Simulation summary

Calculations on the (100) surface of GaSb (No. 119) (slab thickness = 13.6 Å) with PBE yield a DOS within ~0.2 eV of EF of 0.471 states/eV per atom.
Calculations on ZnSn2O3 (No. 11) with HSE03 yield a calculated direct gap Eg,dir of 1.405 eV.
Calculations on a sheet of Sb2Te3 (R-3m) (3 layers) with HSE06 yield an electron affinity (EA) of 4.19 eV.
Calculations on W2GeSi3 (Amm2) with PET-MAD-S 1.6 (machine-learned potential) yield a B0 of 194 GPa.
With r²SCAN, we obtain for ordered Sn0.25Si0.75O2 (No. 71) an atomic volume of 8.9 Å3/atom.
With PBEsol, we obtain for W2MoCrN4 (P-3m1) (remark: doubtful) a DOS within ~0.4 eV of EF of 0.500 states/eV per atom.
Calculations on a neutral Ga vacancy in AlGaS3 (No. 161) (vs. pure elements, 40 atoms/cell) with PBEsol yield an E_f of 4.75 eV.
Calculations on the (11-20) surface of SnCdTe3 (No. 160) (slab thickness = 6.5 Å) with LDA (remark: doubtful: it includes the strain energy of another functional's geometry) yield a surface energy σ of 0.44 J m⁻².
Calculations on Pb4Sr6Ba6SO3 (No. 42) with PBE yield an enthalpy of formation of -1.29 eV atom⁻¹.
With LDA, we obtain for the (010) surface of ordered In0.5Ga0.5Sb (No. 8) (slab thickness = 11.4 Å) (remark: doubtful) a DOS within ~0.2 eV of EF of 0.423 states/eV per atom.
Calculations on ordered Sn0.25Ge0.25Si0.5O2 (No. 1) with PBEsol0 (remark: doubtful: it includes the strain energy of another functional's geometry) yield a mixing enthalpy with respect to C2 GeSiO4 and C2 SnSiO4 of -0.671 meV/atom.
With PBE0@PBE, we obtain for the (110) surface of antifluorite Rb2Se (slab thickness = 11.5 Å) a calculated bandgap energy of 3.09 eV.
With LDA, we obtain for the (10-10) surface of 1T-PdTe2 (slab thickness = 17.5 Å) a DOS within ~0.2 eV of EF of 0.458 states/eV per atom.
With PBEsol, we obtain for a two-dimensional crystal of SnSi3H (H → Cl in the outermost H layer) an electron affinity (EA) of 5.13 eV.
Calculations on the (010) surface of YCoC2 (Amm2) (9.0 Å film) with r²SCAN (remark: doubtful) yield a DOS within ~0.2 eV of EF of 0.310 states/eV per atom.
Calculations on the (110) surface of NiCoSi2 (No. 123) (slab thickness = 11.8 Å) with r2SCAN+rVV10 yield a work function φ of 4.92 eV.
Calculations on a Sc atom occupying a Lu lattice site in Ni2Lu Laves phase (No. 227) (Sc doping level: 25%) with PBE yield an a-axis lattice constant of 7.049 Å, an average distance from the impurity site to the 16 nearest atoms of 2.942 Å and a relative change in volume per atom of -1.784 %.
Calculations on a sheet of monoclinic InSe (C2/m) (2 layers) with r²SCAN yield a harmonic mean of the directional hole effective masses of 2.595 m_0.
Calculations on the (010) surface of Au2O3 (Fdd2) (12.8 Å film) with PBE+D4 yield an electron affinity (EA) of 6.24 eV.
Calculations on PbO (No. 129) with RPBE yield a calculated bandgap energy of 1.34 eV. In experiments on it, the band gap is 1.9 eV (litharge (α, tetragonal)).
With PBE, we obtain for the (001) surface of ordered Hf0.2Ti0.8N (No. 71) (slab thickness = 15.3 Å) a DOS within ~0.2 eV of EF of 0.472 states/eV per atom.
Calculations on ZnSiO3 (No. 72) with MACE-MPA-0 (machine-learned potential) yield an atomic volume of 14.5 Å3/atom. When ZnSiO3 (C2/c) is measured, the volume is 11.05 Å³/atom (diffraction).
Calculations on the (110) surface of rock salt PbSe (No. 225) (slab thickness = 8.8 Å) with HSE06 yield a calculated direct gap Eg,dir of 1.791 eV. Experimentally, bulk PbSe (rocksalt, Fm-3m) has a smallest direct gap of 0.29 eV (300 K).
With LDA, we obtain for IrMoTi2Si4 (No. 6) (remark: doubtful: the average over energy may be far from the value at the Fermi level itself, and can even change the other way) a DOS within ~0.4 eV of EF of 0.644 states/eV per atom.
With PBEsol, we obtain for a neutral Ga-on-Te antisite (next to 3 Ga) in a sheet of GaAlTe2 (under -0.8% of biaxial strain in its plane, 36-atom cell) a calculated widest DOS gap near the Fermi level EF of 0.774 eV and a calculated E_gap (HOMO-LUMO) of 0.000 eV.
Calculations on a Re atom occupying a W lattice site (site 1 of 2) in VMoW2S8 (No. 25) (1 of 4 replaced) with LDA yield a ΔE_sub of 0.97 eV.
Calculations on a neutral Ti vacancy in ordered Ba0.5Sr0.5TiO3 (No. 6) (calculated in a cell of 30 atoms) with PBEsol yield an average displacement of first-nearest-neighbor atoms away from the defect site of 0.122 Å and a greatest distance moved by any host atom of 0.212 Å.
Calculations on a sheet of Ti2Sn2MoSe10 (C2) (1 layer) with rev-vdW-DF2 yield a DOS within ~0.2 eV of EF of 0.519 states/eV per atom.
Calculations on the (0001) surface of corundum-type In2O3 (No. 167) (slab thickness = 4.9 Å) with PBE+D3(BJ) (remark: doubtful: it includes the strain energy of another functional's geometry) yield a surface energy σ of 1.39 J m⁻².
Calculations on a neutral Mo vacancy in Al5Mo (No. 167) (calculated in a cell of 48 atoms) with r²SCAN yield an average displacement of first-nearest-neighbor atoms away from the defect site of -0.001 Å and a greatest distance moved by any host atom of 0.081 Å.
With r2SCAN+D4, we obtain for a Ga atom occupying a Zn lattice site (site 5 of 7) in Zn7S4Se2Te (No. 160) (1 of 21 replaced) a ΔE_sub of 1.80 eV.
Calculations on a neutral Au vacancy in L12 PtAu3 (Pm-3m) (32-atom cell) with PBE yield a DOS within ~0.4 eV of EF of 0.469 states/eV per atom.